Relaxed structures from a DFT study of Na on Mo's site in MoSe2 (P63/mmc)

They can include metastable forms and reference structures, such as a clean host or a free molecule. Learned potentials proposed many of the starting structures, and made any amorphous part.

A periodic cell (Mo37NaSe76, charge -1, atomic moments summing to 1.8 μB), relaxed in r2SCAN+rVV10:
114
Lattice="-11.5687 -8.5875 0 -13.2214 5.725 0 -6.6107 0 -13.0926" pbc="T T T"
Se -16.356 -7.724 -11.522
Se -24.742 -4.778 -11.487
Se -18.178 -4.57 -11.516
Se -9.981 -1.957 -11.489
Se -26.362 -1.938 -11.488
Se -23.101 -1.912 -11.483
Se -13.251 -1.936 -11.485
Se -19.84 -1.815 -11.488
Se -16.519 -1.824 -11.49
Se -24.811 0.933 -11.482
Se -11.634 0.924 -11.487
Se -8.424 0.859 -11.516
Se -21.492 0.99 -11.483
Se -18.188 1.003 -11.487
Se -14.869 0.96 -11.492
Se -16.46 3.779 -11.488
Se -19.832 3.874 -11.452
Se -21.429 -4.794 -11.449
Se -14.921 -4.798 -11.449
Mo -14.785 -6.753 -9.821
Na -18.174 -6.677 -9.819
Mo -26.386 -3.84 -9.82
Mo -23.101 -3.822 -9.819
Mo -13.242 -3.837 -9.82
Mo -19.804 -3.695 -9.819
Mo -16.545 -3.696 -9.819
Mo -24.749 -0.969 -9.819
Mo -11.615 -0.984 -9.82
Mo -8.37 -0.994 -9.821
Mo -21.486 -0.908 -9.819
Mo -18.18 -0.887 -9.82
Mo -14.866 -0.927 -9.82
Mo -9.995 1.835 -9.819
Mo -23.169 1.888 -9.819
Mo -19.839 1.945 -9.82
Mo -16.508 1.898 -9.82
Mo -13.238 1.909 -9.82
Mo -18.073 4.737 -9.819
Se -21.429 -4.793 -8.189
Se -14.92 -4.799 -8.19
Se -11.59 -4.792 -8.157
Se -9.979 -1.955 -8.151
Se -26.363 -1.938 -8.151
Se -23.101 -1.912 -8.156
Se -13.251 -1.936 -8.155
Se -19.839 -1.815 -8.151
Se -11.635 0.923 -8.153
Se -21.492 0.99 -8.155
Se -18.187 1.004 -8.153
Se -16.459 3.778 -8.152
Se -13.174 3.809 -8.153
Se -19.832 3.875 -8.188
Se -16.356 -7.725 -8.118
Se -18.176 -4.57 -8.123
Se -16.518 -1.824 -8.15
Se -8.424 0.861 -8.124
Se -14.869 0.96 -8.149
Se -18.178 -6.679 -4.943
Se -14.87 -6.68 -4.935
Se -11.568 -6.679 -4.924
Se -23.136 -3.814 -4.931
Se -19.834 -3.815 -4.936
Se -16.524 -3.816 -4.937
Se -13.22 -3.819 -4.93
Se -9.918 -3.818 -4.929
Se -21.486 -0.954 -4.93
Se -18.179 -0.954 -4.933
Se -14.873 -0.954 -4.932
Se -11.569 -0.954 -4.932
Se -8.263 -0.956 -4.937
Se -4.958 -0.957 -4.936
Se -19.832 1.91 -4.933
Se -16.526 1.909 -4.932
Se -13.222 1.91 -4.932
Se -9.918 1.91 -4.937
Se -14.874 4.774 -4.931
Mo -13.222 -7.633 -3.266
Mo -21.485 -4.769 -3.273
Mo -18.178 -4.769 -3.28
Mo -14.873 -4.771 -3.273
Mo -11.568 -4.77 -3.265
Mo -8.263 -4.77 -3.273
Mo -23.135 -1.908 -3.266
Mo -19.832 -1.907 -3.273
Mo -16.525 -1.909 -3.273
Mo -13.221 -1.909 -3.272
Mo -9.915 -1.907 -3.273
Mo -6.61 -1.908 -3.273
Mo -18.179 0.955 -3.274
Mo -14.873 0.955 -3.272
Mo -11.568 0.956 -3.273
Mo -8.263 0.954 -3.281
Mo -4.956 0.954 -3.28
Mo -16.526 3.817 -3.273
Mo -13.22 3.818 -3.273
Se -14.878 -6.679 -1.612
Se -11.568 -6.679 -1.603
Se -23.137 -3.818 -1.609
Se -19.83 -3.817 -1.616
Se -16.526 -3.818 -1.615
Se -13.223 -3.815 -1.609
Se -9.914 -3.815 -1.609
Se -6.611 -3.817 -1.613
Se -21.481 -0.953 -1.609
Se -18.178 -0.954 -1.614
Se -14.874 -0.954 -1.614
Se -11.568 -0.954 -1.613
Se -8.262 -0.952 -1.616
Se -4.958 -0.952 -1.615
Se -16.527 1.909 -1.614
Se -13.221 1.911 -1.613
Se -9.913 1.908 -1.617
Se -6.61 1.909 -1.622
Se -14.874 4.769 -1.609

A periodic cell (Mo37NaSe76, charge +1), relaxed in r2SCAN+rVV10:
114
Lattice="-11.5687 -8.5875 0 -13.2214 5.725 0 -6.6107 0 -13.0926" pbc="T T T"
Se -16.352 -7.714 -11.538
Se -24.75 -4.773 -11.49
Se -21.441 -4.788 -11.452
Se -14.91 -4.789 -11.461
Se -18.194 -4.574 -11.531
Se -9.974 -1.965 -11.487
Se -26.359 -1.935 -11.488
Se -23.109 -1.911 -11.48
Se -13.237 -1.933 -11.491
Se -19.846 -1.821 -11.485
Se -16.518 -1.841 -11.486
Se -24.804 0.935 -11.481
Se -11.616 0.932 -11.487
Se -8.409 0.853 -11.529
Se -21.491 0.98 -11.484
Se -18.189 0.992 -11.491
Se -14.867 0.959 -11.497
Se -16.474 3.784 -11.489
Se -19.827 3.86 -11.465
Na -18.167 -6.665 -9.825
Mo -14.799 -6.748 -9.838
Mo -26.396 -3.837 -9.821
Mo -23.107 -3.818 -9.815
Mo -13.239 -3.836 -9.819
Mo -19.809 -3.711 -9.824
Mo -16.545 -3.718 -9.811
Mo -24.755 -0.962 -9.813
Mo -11.603 -0.978 -9.821
Mo -8.352 -0.981 -9.841
Mo -21.49 -0.915 -9.813
Mo -18.181 -0.898 -9.82
Mo -14.857 -0.932 -9.826
Mo -23.159 1.885 -9.813
Mo -19.839 1.939 -9.82
Mo -16.513 1.895 -9.825
Mo -13.234 1.914 -9.825
Mo -9.984 1.851 -9.797
Mo -18.091 4.744 -9.808
Se -21.44 -4.78 -8.172
Se -14.909 -4.798 -8.184
Se -26.379 -1.934 -8.151
Se -13.24 -1.932 -8.154
Se -9.959 -1.944 -8.154
Se -16.509 -1.828 -8.156
Se -11.64 0.927 -8.151
Se -18.187 0.994 -8.153
Se -14.868 0.959 -8.154
Se -16.466 3.771 -8.153
Se -13.185 3.811 -8.15
Se -19.837 3.864 -8.183
Se -16.372 -7.737 -8.109
Se -11.586 -4.786 -8.148
Se -18.164 -4.574 -8.106
Se -23.11 -1.911 -8.146
Se -19.837 -1.831 -8.148
Se -8.42 0.883 -8.114
Se -21.487 0.984 -8.146
Se -18.178 -6.679 -4.939
Se -14.87 -6.68 -4.931
Se -11.568 -6.679 -4.925
Se -23.135 -3.815 -4.93
Se -19.832 -3.814 -4.932
Se -16.523 -3.815 -4.934
Se -13.22 -3.819 -4.93
Se -9.917 -3.817 -4.93
Se -21.485 -0.954 -4.93
Se -18.178 -0.953 -4.93
Se -14.873 -0.954 -4.93
Se -11.568 -0.953 -4.93
Se -8.263 -0.956 -4.933
Se -4.957 -0.958 -4.933
Se -19.831 1.911 -4.93
Se -16.526 1.91 -4.93
Se -13.221 1.91 -4.929
Se -9.918 1.909 -4.933
Se -14.874 4.772 -4.928
Mo -13.221 -7.633 -3.268
Mo -21.485 -4.769 -3.273
Mo -18.176 -4.771 -3.277
Mo -14.873 -4.771 -3.273
Mo -11.568 -4.77 -3.268
Mo -8.262 -4.771 -3.273
Mo -23.135 -1.908 -3.268
Mo -19.831 -1.907 -3.273
Mo -16.525 -1.908 -3.272
Mo -13.221 -1.908 -3.273
Mo -9.915 -1.907 -3.273
Mo -6.61 -1.908 -3.272
Mo -18.179 0.955 -3.272
Mo -14.874 0.955 -3.272
Mo -11.569 0.956 -3.272
Mo -8.263 0.954 -3.277
Mo -4.957 0.954 -3.277
Mo -16.526 3.817 -3.271
Mo -13.22 3.818 -3.272
Se -14.877 -6.679 -1.614
Se -11.568 -6.678 -1.607
Se -23.135 -3.817 -1.612
Se -19.83 -3.817 -1.617
Se -16.525 -3.818 -1.615
Se -13.224 -3.815 -1.612
Se -9.914 -3.814 -1.613
Se -6.612 -3.817 -1.614
Se -21.481 -0.952 -1.612
Se -18.178 -0.955 -1.614
Se -14.874 -0.954 -1.614
Se -11.568 -0.954 -1.615
Se -8.264 -0.952 -1.616
Se -4.957 -0.952 -1.615
Se -16.527 1.909 -1.614
Se -13.221 1.911 -1.614
Se -9.914 1.909 -1.616
Se -6.61 1.908 -1.619
Se -14.874 4.77 -1.61

A periodic cell (Mo37NaSe76, charge -2, atomic moments summing to 2.6 μB), relaxed in r2SCAN+rVV10:
114
Lattice="-11.5687 -8.5875 0 -13.2214 5.725 0 -6.6107 0 -13.0926" pbc="T T T"
Se -16.378 -7.714 -11.53
Se -24.746 -4.781 -11.484
Se -18.179 -4.595 -11.532
Se -26.372 -1.939 -11.49
Se -23.104 -1.911 -11.481
Se -13.251 -1.934 -11.483
Se -9.974 -1.947 -11.488
Se -19.835 -1.828 -11.49
Se -16.525 -1.837 -11.491
Se -24.811 0.934 -11.48
Se -11.624 0.924 -11.49
Se -8.403 0.873 -11.529
Se -21.492 0.989 -11.481
Se -18.185 1 -11.484
Se -14.87 0.958 -11.489
Se -16.465 3.786 -11.49
Se -21.434 -4.791 -11.449
Se -14.92 -4.798 -11.447
Se -19.833 3.874 -11.449
Na -18.172 -6.67 -9.823
Mo -14.784 -6.749 -9.82
Mo -26.391 -3.839 -9.819
Mo -23.106 -3.821 -9.819
Mo -13.242 -3.836 -9.819
Mo -19.813 -3.702 -9.82
Mo -16.543 -3.703 -9.82
Mo -24.755 -0.97 -9.819
Mo -11.612 -0.98 -9.82
Mo -8.364 -0.992 -9.82
Mo -21.483 -0.911 -9.819
Mo -18.18 -0.895 -9.82
Mo -14.872 -0.931 -9.82
Mo -9.996 1.845 -9.82
Mo -23.171 1.892 -9.819
Mo -19.839 1.94 -9.819
Mo -16.506 1.902 -9.82
Mo -13.234 1.901 -9.819
Mo -18.076 4.734 -9.819
Se -21.433 -4.791 -8.191
Se -14.921 -4.799 -8.192
Se -11.59 -4.791 -8.158
Se -23.103 -1.911 -8.158
Se -13.251 -1.934 -8.156
Se -9.974 -1.946 -8.151
Se -19.835 -1.829 -8.15
Se -21.492 0.989 -8.157
Se -18.185 1 -8.156
Se -14.87 0.958 -8.15
Se -13.177 3.806 -8.155
Se -19.833 3.874 -8.19
Se -16.379 -7.714 -8.111
Se -18.178 -4.596 -8.109
Se -26.372 -1.938 -8.149
Se -16.525 -1.837 -8.149
Se -11.623 0.924 -8.15
Se -8.401 0.875 -8.112
Se -16.464 3.786 -8.149
Se -18.178 -6.679 -4.943
Se -14.871 -6.679 -4.936
Se -11.568 -6.679 -4.926
Se -23.136 -3.815 -4.932
Se -19.835 -3.816 -4.936
Se -16.524 -3.816 -4.937
Se -13.22 -3.819 -4.931
Se -9.918 -3.817 -4.93
Se -21.486 -0.955 -4.931
Se -18.179 -0.954 -4.933
Se -14.872 -0.955 -4.931
Se -11.569 -0.955 -4.933
Se -8.263 -0.956 -4.938
Se -4.958 -0.955 -4.937
Se -19.832 1.91 -4.934
Se -16.526 1.909 -4.932
Se -13.221 1.91 -4.933
Se -9.916 1.911 -4.937
Se -14.874 4.773 -4.931
Mo -13.222 -7.632 -3.267
Mo -21.485 -4.769 -3.27
Mo -18.178 -4.769 -3.279
Mo -14.873 -4.771 -3.273
Mo -11.568 -4.77 -3.266
Mo -8.262 -4.771 -3.274
Mo -23.135 -1.908 -3.266
Mo -19.832 -1.907 -3.273
Mo -16.526 -1.909 -3.273
Mo -13.22 -1.909 -3.271
Mo -9.914 -1.907 -3.273
Mo -6.61 -1.908 -3.272
Mo -18.179 0.955 -3.273
Mo -14.873 0.956 -3.272
Mo -11.568 0.956 -3.274
Mo -8.262 0.954 -3.28
Mo -4.956 0.955 -3.278
Mo -16.526 3.818 -3.273
Mo -13.22 3.818 -3.274
Se -14.876 -6.678 -1.61
Se -11.568 -6.679 -1.603
Se -23.138 -3.817 -1.607
Se -19.83 -3.817 -1.614
Se -16.526 -3.818 -1.613
Se -13.223 -3.817 -1.608
Se -9.913 -3.815 -1.609
Se -6.611 -3.817 -1.612
Se -21.482 -0.953 -1.608
Se -18.178 -0.954 -1.613
Se -14.874 -0.954 -1.613
Se -11.567 -0.953 -1.613
Se -8.262 -0.952 -1.615
Se -4.957 -0.952 -1.614
Se -16.526 1.909 -1.613
Se -13.22 1.911 -1.612
Se -9.914 1.907 -1.615
Se -6.61 1.909 -1.62
Se -14.873 4.771 -1.609

A periodic cell (Mo37NaSe76, atomic moments summing to 0.9 μB), relaxed in r2SCAN+rVV10:
114
Lattice="-11.5687 -8.5875 0 -13.2214 5.725 0 -6.6107 0 -13.0926" pbc="T T T"
Se -16.358 -7.719 -11.529
Se -24.755 -4.777 -11.489
Se -21.442 -4.779 -11.456
Se -18.186 -4.543 -11.528
Se -26.363 -1.937 -11.488
Se -23.114 -1.91 -11.48
Se -13.247 -1.934 -11.484
Se -9.969 -1.946 -11.484
Se -19.848 -1.813 -11.484
Se -16.52 -1.817 -11.489
Se -24.818 0.941 -11.482
Se -11.623 0.933 -11.484
Se -8.395 0.88 -11.514
Se -21.505 0.985 -11.483
Se -18.195 1.002 -11.485
Se -14.871 0.966 -11.491
Se -16.48 3.789 -11.483
Se -19.834 3.851 -11.464
Se -14.941 -4.799 -11.442
Mo -14.802 -6.779 -9.823
Na -18.155 -6.646 -9.82
Mo -26.395 -3.835 -9.818
Mo -23.115 -3.822 -9.818
Mo -13.251 -3.837 -9.817
Mo -19.83 -3.698 -9.823
Mo -16.569 -3.683 -9.812
Mo -24.761 -0.959 -9.815
Mo -11.61 -0.974 -9.818
Mo -8.338 -0.984 -9.821
Mo -21.496 -0.909 -9.816
Mo -18.183 -0.888 -9.818
Mo -14.864 -0.924 -9.82
Mo -9.974 1.845 -9.815
Mo -23.173 1.89 -9.816
Mo -19.852 1.939 -9.817
Mo -16.514 1.901 -9.819
Mo -13.237 1.915 -9.82
Mo -18.117 4.722 -9.813
Se -21.44 -4.778 -8.182
Se -14.94 -4.803 -8.193
Se -23.114 -1.912 -8.152
Se -13.247 -1.933 -8.153
Se -9.966 -1.941 -8.151
Se -19.845 -1.819 -8.151
Se -11.628 0.933 -8.153
Se -18.193 1.002 -8.151
Se -16.476 3.785 -8.153
Se -19.835 3.852 -8.17
Se -16.363 -7.727 -8.109
Se -11.598 -4.784 -8.15
Se -18.177 -4.545 -8.106
Se -26.37 -1.937 -8.147
Se -16.517 -1.81 -8.147
Se -8.396 0.89 -8.125
Se -21.503 0.985 -8.149
Se -14.87 0.966 -8.149
Se -13.186 3.81 -8.148
Se -18.178 -6.679 -4.94
Se -14.869 -6.68 -4.933
Se -11.567 -6.679 -4.925
Se -23.136 -3.815 -4.931
Se -19.834 -3.814 -4.933
Se -16.523 -3.815 -4.935
Se -13.221 -3.819 -4.93
Se -9.917 -3.817 -4.929
Se -21.486 -0.954 -4.929
Se -18.178 -0.954 -4.931
Se -14.873 -0.954 -4.931
Se -11.568 -0.954 -4.932
Se -8.262 -0.956 -4.934
Se -4.958 -0.957 -4.933
Se -19.832 1.91 -4.931
Se -16.526 1.909 -4.93
Se -13.221 1.909 -4.931
Se -9.917 1.91 -4.935
Se -14.874 4.773 -4.929
Mo -13.221 -7.633 -3.267
Mo -21.485 -4.77 -3.273
Mo -18.177 -4.77 -3.278
Mo -14.873 -4.771 -3.273
Mo -11.568 -4.77 -3.266
Mo -8.262 -4.771 -3.272
Mo -23.135 -1.908 -3.266
Mo -19.831 -1.907 -3.272
Mo -16.525 -1.908 -3.272
Mo -13.221 -1.909 -3.273
Mo -9.915 -1.907 -3.273
Mo -6.61 -1.908 -3.271
Mo -18.179 0.955 -3.272
Mo -14.873 0.955 -3.272
Mo -11.568 0.956 -3.273
Mo -8.262 0.955 -3.278
Mo -4.956 0.954 -3.278
Mo -16.526 3.817 -3.271
Mo -13.22 3.817 -3.273
Se -14.876 -6.679 -1.612
Se -11.568 -6.678 -1.604
Se -23.137 -3.819 -1.611
Se -19.83 -3.817 -1.615
Se -16.526 -3.818 -1.615
Se -13.224 -3.815 -1.611
Se -9.913 -3.814 -1.61
Se -6.612 -3.818 -1.612
Se -21.481 -0.953 -1.61
Se -18.178 -0.954 -1.613
Se -14.873 -0.954 -1.613
Se -11.568 -0.953 -1.614
Se -8.262 -0.951 -1.615
Se -4.957 -0.952 -1.614
Se -16.527 1.909 -1.613
Se -13.221 1.911 -1.613
Se -9.914 1.909 -1.616
Se -6.61 1.909 -1.62
Se -14.873 4.769 -1.61

A periodic cell (Mo17NaSe36, charge +1), relaxed in HSE06:
54
Lattice="9.916 0 0 4.958 8.5875 0 0 0 13.0926" pbc="T T T"
Se 1.813 0.856 1.564
Se 5.003 0.948 1.634
Se 8.169 0.872 1.568
Se 9.871 4.004 1.573
Se 4.977 6.682 1.636
Se 8.278 6.707 1.574
Se 11.54 6.672 1.616
Se 3.267 3.8 1.65
Se 6.63 3.803 1.663
Mo 3.329 1.842 3.248
Mo 13.172 7.632 3.224
Mo 6.59 1.865 3.318
Na 9.944 1.932 3.271
Mo 4.945 4.759 3.27
Mo 11.525 4.831 3.287
Mo 8.258 4.875 3.264
Mo 6.695 7.577 3.28
Mo 9.91 7.631 3.27
Se 4.93 0.939 4.918
Se 3.268 3.794 4.885
Se 6.627 3.831 4.907
Se 4.953 6.696 4.879
Se 11.582 6.723 4.911
Se 1.78 0.827 4.967
Se 8.146 0.909 4.973
Se 9.915 4.019 4.976
Se 8.292 6.685 4.967
Se 3.307 1.907 8.182
Se 6.611 1.903 8.178
Se 9.917 1.907 8.181
Se 4.955 4.771 8.182
Se 8.264 4.771 8.18
Se 11.568 4.771 8.179
Se 6.609 7.631 8.182
Se 9.916 7.633 8.183
Se 13.223 7.633 8.183
Mo 1.658 0.958 9.817
Mo 4.963 0.959 9.816
Mo 8.268 0.958 9.816
Mo 3.308 3.82 9.816
Mo 6.615 3.819 9.811
Mo 9.92 3.823 9.814
Mo 4.961 6.684 9.82
Mo 8.266 6.682 9.815
Mo 11.575 6.683 9.816
Se 6.612 1.91 11.449
Se 4.957 4.768 11.449
Se 8.26 4.771 11.448
Se 11.568 4.772 11.449
Se 9.916 7.633 11.449
Se 3.305 1.907 11.453
Se 9.916 1.91 11.45
Se 6.611 7.633 11.451
Se 13.218 7.636 11.453

A periodic cell (Mo17NaSe36, net moment 1 μB), relaxed in HSE06 with forces of up to 0.18 eV/Å left:
54
Lattice="9.916 0 0 4.958 8.5875 0 0 0 13.0926" pbc="T T T"
Se 1.818 0.848 1.569
Se 8.189 0.893 1.577
Se 5 0.953 1.633
Se 9.89 4.036 1.581
Se 4.975 6.673 1.645
Se 8.287 6.72 1.578
Se 11.57 6.705 1.623
Se 3.258 3.794 1.663
Se 6.642 3.812 1.66
Mo 3.339 1.825 3.261
Mo 6.604 1.865 3.29
Na 9.966 1.946 3.267
Mo 4.95 4.747 3.273
Mo 8.26 4.901 3.267
Mo 11.526 4.854 3.284
Mo 6.684 7.556 3.279
Mo 9.922 7.642 3.273
Mo 13.198 7.62 3.259
Se 4.969 0.95 4.917
Se 3.261 3.787 4.882
Se 6.642 3.822 4.894
Se 4.967 6.677 4.895
Se 11.585 6.726 4.921
Se 1.801 0.834 4.969
Se 8.183 0.912 4.963
Se 9.913 4.036 4.971
Se 8.296 6.704 4.968
Se 3.318 1.915 8.183
Se 6.623 1.914 8.181
Se 9.93 1.916 8.182
Se 4.968 4.777 8.183
Se 8.274 4.779 8.183
Se 11.581 4.779 8.181
Se 6.622 7.639 8.185
Se 9.929 7.642 8.184
Se 13.235 7.641 8.183
Mo 1.671 0.964 9.82
Mo 4.975 0.967 9.819
Mo 8.281 0.966 9.819
Mo 3.32 3.827 9.819
Mo 6.626 3.827 9.817
Mo 9.933 3.83 9.818
Mo 4.974 6.689 9.82
Mo 8.278 6.69 9.819
Mo 11.587 6.69 9.818
Se 3.319 1.915 11.457
Se 6.624 1.916 11.455
Se 9.929 1.917 11.455
Se 4.969 4.775 11.454
Se 8.274 4.778 11.453
Se 11.581 4.779 11.454
Se 6.622 7.639 11.455
Se 9.93 7.641 11.453
Se 13.234 7.641 11.456

A periodic cell (Mo17NaSe36, charge -1, net moment 2 μB), relaxed in HSE06 with forces of up to 0.11 eV/Å left:
54
Lattice="9.916 0 0 4.958 8.5875 0 0 0 13.0926" pbc="T T T"
Se 1.792 0.861 1.575
Se 4.969 0.947 1.632
Se 8.143 0.88 1.56
Se 9.905 3.99 1.589
Se 8.283 6.696 1.597
Se 11.56 6.696 1.617
Se 3.278 3.804 1.66
Se 6.63 3.806 1.657
Se 4.958 6.7 1.654
Mo 3.338 1.848 3.267
Mo 6.578 1.872 3.274
Na 9.919 1.904 3.271
Mo 4.953 4.769 3.27
Mo 11.529 4.843 3.271
Mo 8.276 4.859 3.271
Mo 6.688 7.596 3.269
Mo 9.917 7.632 3.269
Mo 13.166 7.614 3.266
Se 4.964 0.945 4.908
Se 3.278 3.803 4.879
Se 6.628 3.808 4.887
Se 4.957 6.702 4.883
Se 8.284 6.695 4.942
Se 11.564 6.699 4.92
Se 1.791 0.858 4.963
Se 8.14 0.881 4.98
Se 9.909 3.991 4.955
Se 3.306 1.909 8.178
Se 6.611 1.908 8.178
Se 9.917 1.908 8.178
Se 4.957 4.772 8.179
Se 8.263 4.772 8.178
Se 11.569 4.772 8.177
Se 6.61 7.634 8.18
Se 9.917 7.635 8.181
Se 13.222 7.635 8.178
Mo 1.658 0.957 9.817
Mo 4.962 0.961 9.816
Mo 8.266 0.957 9.816
Mo 3.308 3.82 9.816
Mo 6.614 3.82 9.815
Mo 9.92 3.823 9.815
Mo 4.961 6.683 9.817
Mo 8.265 6.682 9.816
Mo 11.575 6.683 9.816
Se 3.306 1.908 11.455
Se 6.612 1.909 11.454
Se 9.916 1.909 11.453
Se 4.958 4.77 11.453
Se 8.263 4.771 11.452
Se 11.569 4.772 11.453
Se 6.611 7.633 11.454
Se 9.918 7.634 11.451
Se 13.221 7.634 11.454

A periodic cell (Mo17NaSe36, charge -4, net moment 1 μB), relaxed in HSE06:
54
Lattice="9.916 0 0 4.958 8.5875 0 0 0 13.0926" pbc="T T T"
Se 1.787 0.89 1.579
Se 8.161 0.904 1.593
Se 4.965 0.952 1.601
Se 9.912 3.967 1.573
Se 8.297 6.695 1.604
Se 11.549 6.697 1.595
Se 3.284 3.82 1.668
Se 6.624 3.828 1.659
Se 4.961 6.742 1.68
Mo 3.386 1.875 3.275
Mo 6.534 1.89 3.269
Na 9.939 1.933 3.283
Mo 4.955 4.796 3.273
Mo 8.258 4.867 3.273
Mo 11.553 4.874 3.273
Mo 6.726 7.615 3.274
Mo 9.921 7.636 3.273
Mo 13.113 7.613 3.276
Se 4.97 0.95 4.944
Se 3.284 3.821 4.88
Se 6.625 3.825 4.881
Se 4.962 6.738 4.872
Se 8.297 6.694 4.942
Se 1.796 0.886 4.974
Se 8.159 0.9 4.956
Se 9.911 3.969 4.978
Se 11.547 6.694 4.952
Se 3.306 1.909 8.167
Se 6.612 1.907 8.17
Se 9.918 1.91 8.17
Se 4.959 4.776 8.168
Se 8.263 4.77 8.166
Se 11.568 4.77 8.167
Se 6.609 7.632 8.166
Se 9.917 7.637 8.174
Se 13.221 7.639 8.164
Mo 1.662 0.952 9.812
Mo 4.96 0.965 9.817
Mo 8.266 0.956 9.812
Mo 3.309 3.82 9.813
Mo 6.614 3.819 9.812
Mo 9.918 3.827 9.814
Mo 4.96 6.685 9.813
Mo 8.259 6.678 9.812
Mo 11.577 6.678 9.812
Se 3.303 1.908 11.46
Se 6.616 1.907 11.461
Se 9.919 1.909 11.454
Se 4.961 4.772 11.458
Se 8.26 4.77 11.459
Se 11.569 4.77 11.458
Se 6.611 7.634 11.459
Se 9.918 7.631 11.453
Se 13.22 7.637 11.458

A periodic cell (Mo17NaSe36, charge -5), relaxed in HSE06:
54
Lattice="9.916 0 0 4.958 8.5875 0 0 0 13.0926" pbc="T T T"
Se 1.765 0.879 1.573
Se 4.965 0.936 1.58
Se 8.146 0.887 1.552
Se 6.625 3.807 1.644
Se 9.911 3.968 1.567
Se 8.279 6.695 1.608
Se 11.561 6.703 1.588
Se 3.273 3.796 1.658
Se 4.959 6.695 1.655
Mo 3.382 1.839 3.26
Mo 6.528 1.871 3.254
Na 9.911 1.906 3.252
Mo 4.954 4.765 3.259
Mo 8.267 4.85 3.255
Mo 11.547 4.868 3.258
Mo 6.675 7.591 3.263
Mo 9.924 7.639 3.26
Mo 13.156 7.575 3.266
Se 1.77 0.878 4.949
Se 4.972 0.936 4.937
Se 3.272 3.798 4.86
Se 6.631 3.806 4.862
Se 9.909 3.952 4.941
Se 4.958 6.688 4.878
Se 8.281 6.69 4.912
Se 11.558 6.695 4.934
Se 8.155 0.886 4.96
Se 4.965 4.776 8.15
Se 13.222 7.641 8.15
Se 3.306 1.909 8.159
Se 6.614 1.903 8.156
Se 9.923 1.913 8.166
Se 8.256 4.768 8.154
Se 11.571 4.77 8.161
Se 6.604 7.623 8.153
Se 9.917 7.635 8.162
Mo 1.669 0.94 9.803
Mo 4.962 0.962 9.807
Mo 8.268 0.957 9.805
Mo 3.323 3.827 9.804
Mo 6.607 3.815 9.805
Mo 9.913 3.839 9.808
Mo 4.957 6.679 9.805
Mo 8.252 6.673 9.805
Mo 11.578 6.68 9.803
Se 9.924 1.911 11.444
Se 11.573 4.771 11.448
Se 9.919 7.633 11.447
Se 3.305 1.909 11.45
Se 6.618 1.903 11.46
Se 4.966 4.774 11.459
Se 8.25 4.769 11.455
Se 6.606 7.629 11.457
Se 13.22 7.638 11.453

A periodic cell (Mo17NaSe36, charge -3), relaxed in HSE06:
54
Lattice="9.916 0 0 4.958 8.5875 0 0 0 13.0926" pbc="T T T"
Se 1.78 0.864 1.589
Se 8.121 0.87 1.585
Se 4.941 0.951 1.625
Se 9.906 3.968 1.596
Se 8.297 6.691 1.592
Se 11.547 6.67 1.609
Se 3.306 3.821 1.653
Se 6.641 3.809 1.659
Se 4.963 6.726 1.667
Mo 3.345 1.897 3.269
Mo 6.542 1.877 3.27
Na 9.91 1.901 3.271
Mo 4.973 4.785 3.269
Mo 11.572 4.827 3.269
Mo 8.278 4.877 3.27
Mo 6.725 7.591 3.269
Mo 9.906 7.617 3.269
Mo 13.133 7.587 3.269
Se 1.782 0.863 4.947
Se 4.942 0.949 4.914
Se 3.305 3.822 4.886
Se 6.641 3.809 4.88
Se 9.906 3.968 4.947
Se 4.964 6.726 4.873
Se 8.297 6.692 4.946
Se 11.548 6.668 4.928
Se 8.122 0.867 4.954
Se 3.306 1.91 8.174
Se 6.612 1.907 8.173
Se 9.917 1.909 8.176
Se 4.959 4.773 8.176
Se 8.265 4.771 8.173
Se 11.568 4.771 8.172
Se 6.611 7.634 8.174
Se 9.917 7.637 8.178
Se 13.22 7.636 8.172
Mo 1.661 0.956 9.816
Mo 4.961 0.963 9.818
Mo 8.263 0.956 9.816
Mo 3.307 3.819 9.816
Mo 6.617 3.818 9.816
Mo 9.92 3.825 9.816
Mo 4.961 6.686 9.816
Mo 8.264 6.681 9.816
Mo 11.577 6.679 9.816
Se 3.304 1.908 11.461
Se 6.613 1.906 11.462
Se 9.917 1.909 11.456
Se 4.96 4.771 11.456
Se 8.264 4.771 11.458
Se 11.57 4.771 11.459
Se 6.612 7.635 11.46
Se 9.919 7.633 11.455
Se 13.221 7.636 11.46

A periodic cell (Mo17NaSe36, charge -3), relaxed in HSE06:
54
Lattice="9.916 0 0 4.958 8.5875 0 0 0 13.0926" pbc="T T T"
Se 1.79 0.873 1.566
Se 4.962 0.939 1.604
Se 8.16 0.895 1.596
Se 9.915 3.979 1.568
Se 8.288 6.693 1.593
Se 11.552 6.697 1.604
Se 3.271 3.799 1.671
Se 6.629 3.805 1.66
Se 4.954 6.708 1.665
Mo 3.367 1.835 3.27
Mo 6.548 1.863 3.268
Na 9.942 1.922 3.27
Mo 4.953 4.769 3.269
Mo 8.261 4.87 3.27
Mo 11.532 4.863 3.269
Mo 6.701 7.581 3.269
Mo 9.914 7.635 3.269
Mo 13.142 7.602 3.272
Se 4.966 0.938 4.935
Se 8.161 0.892 4.944
Se 3.271 3.8 4.868
Se 6.629 3.804 4.877
Se 4.955 6.708 4.877
Se 8.289 6.692 4.946
Se 11.551 6.693 4.935
Se 1.793 0.873 4.973
Se 9.914 3.978 4.972
Se 3.305 1.909 8.173
Se 6.612 1.907 8.173
Se 9.917 1.909 8.175
Se 4.957 4.772 8.175
Se 8.264 4.77 8.173
Se 11.567 4.771 8.171
Se 6.61 7.635 8.174
Se 9.916 7.636 8.177
Se 13.221 7.637 8.171
Mo 1.659 0.955 9.816
Mo 4.961 0.962 9.817
Mo 8.265 0.956 9.816
Mo 3.307 3.819 9.816
Mo 6.614 3.819 9.816
Mo 9.919 3.825 9.816
Mo 4.96 6.684 9.816
Mo 8.263 6.681 9.816
Mo 11.575 6.681 9.815
Se 3.304 1.907 11.461
Se 6.613 1.906 11.461
Se 9.917 1.909 11.457
Se 4.958 4.77 11.457
Se 8.263 4.77 11.458
Se 11.569 4.771 11.459
Se 6.61 7.635 11.46
Se 9.918 7.632 11.455
Se 13.221 7.635 11.459
